Ta2Si (space group I4/mcm), +2% biaxial strain in the (100) plane; r2SCAN; volume 16.4 Å³/atom
H1 In1 O2 (space group Pmn21); PBE; volume 10.4 Å³/atom [measured: volume 9.80 Å³/atom (diffraction)]
Ag2 Hg1 Si1 Te4 (space group I-42m); PBEsol; volume 30.6 Å³/atom
Cd2 Rh1 (space group P4/mmm), +0.8% biaxial strain in the (001) plane; MACE-MPA-0 (machine-learned potential); volume 22.1 Å³/atom
delafossite-type copper tantalum nitride, -1% uniaxial strain along [1-100]; r2SCAN; volume 12.3 Å³/atom [measured: unstrained CuTaN2 (R-3m): volume 12.38 Å³/atom (293 K, diffraction)]
Pt1 S1 Se1 (space group P3m1), P3m1 order with 40% unlike pairs; PBE+D3(BJ); volume 18.5 Å³/atom
alpha-tantalum, at 8 GPa; PBE; volume 17.6 Å³/atom [measured: Ta (Im-3m) at ambient pressure: volume 18.01 Å³/atom (diffraction)]
Li2PtGa (space group F-43m); PBE; volume 14.0 Å³/atom [measured: volume 13.97 Å³/atom (diffraction)]